- CsCNS (space group #62), +1.2% [010]/[001] shear strain: DFT-PBEsol (remark: without LO-TO splitting) highest-frequency Γ mode without LO–TO splitting 2068 1/cm
- rock-salt scandium nitride (space group #225): DFT-PBE (remark: without LO-TO splitting) highest-frequency Γ mode without LO–TO splitting 281 1/cm [experiment: ScN (Fm-3m): highest zone-centre phonon 340.7 cm⁻¹ (film, spectroscopic ellipsometry)]
- LiScSTe (space group #25), -3% biaxial strain parallel to (001): DFT-PBEsol longest S–neighbour distance in the first coordination sphere 2.423 angstrom, strain along the (001) plane normal 2.866 %
- Cd2AsBr (space group P3m1): PBE+D3(BJ) ΔHf -0.31 eV per atom
- Ge3Si (space group #115), -3% biaxial strain parallel to (100): DFT-r2SCAN calculated lowest direct band-gap energy E_dir 0.283 eV
- Al4TeSe2S, free-standing 2D crystal: DFT (LDA) average nearest-neighbor distance ⟨dNN⟩ 2.410 angstrom, vertical height h between the lowest and highest atoms 5.121 angstrom, lattice parameter a 3.740 angstrom, b-axis length 6.433 angstrom, average distance from the Al site to its 4 nearest neighbors 2.478 angstrom
- Ge3HfO8 (space group Immm), -0.75% uniaxial strain along [010]: PET-MAD-S 1.6 (machine-learned potential) strain energy 0.631 meV per atom, axial stress under uniaxial loading (tensile positive) -2.751 GPa
- cubic perovskite lanthanum scandate (space group #221): WC calculated lowest direct band-gap energy E_dir 2.778 eV [experiment: LaScO3 (Pnma): band gap 6.0 eV (onset of optical conductivity)]
- GaAl4PAs4 (space group #160), +1% biaxial strain parallel to (0001): GFN1-xTB (tight binding) strain energy 1.779 meV per atom, direction-averaged in-plane stress σip (positive for tension) 1.280 GPa
- In2AlAs3 (space group #156): MACE-MPA-0 (machine-learned potential) average volume per atom 27.4 Å3/atom
- PbFCl-type CaFCl: DFT-r2SCAN average volume per atom 17.2 Å3/atom [experiment: volume 17.23 Å³/atom (diffraction)]
- B1 rubidium iodide, at 1 GPa: MACE-MPA-0+D3(BJ) (machine-learned potential) K0 17 GPa [experiment: RbI (rock salt, Fm-3m) at ambient pressure: bulk modulus 10.52 GPa (single crystal, 295 K, isothermal, ultrasonic pulse)]
- WMoO6 (space group #6), uniaxial strain ε = +1.2% along [010]: PBE0@PBE calculated bandgap energy 3.60 eV
- WVS2Se2 (space group P3m1), -2% biaxial strain in the (0001) plane: PBE+D3(BJ) calculated bandgap energy 0.00 eV
- Zn2SSe (space group #186), +1% biaxial strain parallel to (0001): PET-OMat-S (machine-learned potential) strain energy 1.783 meV per atom, direction-averaged in-plane stress σip (positive for tension) 1.292 GPa
- Sc3Ta3Al2N2 (space group #38), uniaxial strain ε = +3% along [100]: DFT-PBEsol lattice parameter a 8.871 angstrom, b-axis length 3.181 angstrom, cell length c 10.99 angstrom, density ρ 8.136 g/cm^3, average nearest-neighbor distance ⟨dNN⟩ 2.295 angstrom, shortest N–neighbor distance in the first coordination shell 2.135 angstrom
- Hg2SSe (space group #156): TPSS average volume per atom 28.9 Å3/atom
- Re2MoO9 (space group P4/mmm), -1.2% biaxial strain in the (001) plane: DFT-PBE direction-averaged in-plane stress σip (positive for tension) -8.231 GPa
- MgCdTe2 (space group P3m1): DFT (LDA) elastic tensor component C33 68.54 GPa, elastic tensor component C44 10.64 GPa
- Al4PN3 (space group #8): optB88-vdW ΔHf -1.25 eV per atom
- β-MnO2 (space group P42/mnm): DFT-PBEsol (remark: not the ground state) magnetic moment per atom 0.99 μB per atom
- Ga3AlN4 (space group #156): GFN1-xTB (tight binding) average volume per atom 12.8 Å3/atom
- Hf3S5Te, free-standing 2D crystal, strained +3% along both in-plane axes: DFT-PBE (remark: without LO-TO splitting) highest-frequency Γ mode without LO–TO splitting 300 1/cm
- VFeC (space group #156), at 8 GPa: DFT-PBEsol lattice parameter a 2.833 angstrom, cell length c 4.100 angstrom, density ρ 6.923 g/cm^3, average nearest-neighbor distance ⟨dNN⟩ 1.913 angstrom, shortest V–neighbor distance in the first coordination shell 1.984 angstrom, longest V–neighbour distance in the first coordination sphere 1.984 angstrom
- Cs2CrMnF10 (space group #26): PBE+U average volume per atom 18.5 Å3/atom
- WTiO4 (space group #65), at 2 GPa: DFT-r2SCAN calculated bandgap energy 0.00 eV
- K2Bi4S7 (space group #15): MS2 effective mass of electrons 0.95 m₀
- GeSb2Te4 (GST124) (space group #160): DFT (LDA) average volume per atom 29.8 Å3/atom
- body-centered tetragonal zinc oxide: HSE06@PBE calculated lowest direct band-gap energy E_dir 2.572 eV [experiment: ZnO (P63mc): band gap 3.24 eV (powder, diffuse reflectance)]
- RuNi3 (space group Pmmn), +2.25% shear strain between [001] and [100]: DFT-PBEsol DOS within ~0.2 eV of EF 1.811 states/eV per atom, strain energy 1.257 meV per atom, shear stress 1.591 GPa
- Rb2Ca2Cl5Br (space group #65): rev-vdW-DF2 calculated bandgap energy 4.53 eV
- Al3GaN4 (space group Pm-3m), +0.75% biaxial strain in the (001) plane: DFT-PBE strain energy 1.228 meV per atom, direction-averaged in-plane stress σip (positive for tension) 3.001 GPa